compound  symmetry  case  experimental value  functional  remark  result
ordered AuI0.5Br0.5  Cmme  -  -  r2SCAN+rVV10  -  E_form -0.07 eV/atom
ordered Mg0.5Zn0.5O  R-3m  -  -  DFT-r2SCAN  -  crystal density 5.32 g/cm3; energy above the convex hull of competing phases 49 meV atom⁻¹; cohesive energy 4.46 eV/atom
OsRh6Ir4  C2/m  -  -  DFT-r2SCAN  -  mean atomic volume 13.9 Å^3/atom
HfNiPb  F-43m  -  -  DFT-HSE06  -  theoretical smallest direct gap 1.53 eV
OsGe2 (osmium digermanide)  C2/m  (110) surface plane  -  r2SCAN+rVV10  -  surface formation energy 1.69 J/m2
InSnF7  P21  -  -  r2SCAN+rVV10  -  electron DOS mass 0.44 m_0; smallest principal value of the conduction-band effective mass tensor 0.43 m_0; electron effective mass in the heaviest direction 0.46 m_0; energy separation to the next conduction band at the CBM 2.70 eV; density of states effective mass of holes m_dh 13.71 m_0; hole effective mass in the lightest direction 11.34 m_0
Na2SnTeO6  P-31c  -  -  DFT-r2SCAN  -  net spin moment 0.00 Bohr magnetons per atom
NpOTe  P4/nmm  -  -  DFT-r2SCAN  the magnetic order is undecided  maximum local magnetic moment 2.83 μB; μ_0M_s 0.00 T; absolute DOS spin polarization at E_F 0.0 %
rhombohedral gadolinium oxide fluoride  -  -  formation enthalpy -1201 kJ/mol (powder, 298 K, oxide melt drop solution calorimetry)  DFT-r2SCAN  -  E_form -4.11 eV/atom
(001) BaIr2Ge2 surface  I4/mmm  -  -  r2SCAN+rVV10  -  WF 1.55 eV
β1-NiZn  -  -  -  DFT-PBE  -  crystal density 8.53 g/cm3; energy above the convex hull of competing phases -80 meV atom⁻¹; cohesive energy 3.18 eV/atom; N(E_F) 0.30 per eV per atom
Ca3IrO  Pm-3m  (210) surface  -  DFT-r2SCAN  -  surface formation energy 0.87 J/m2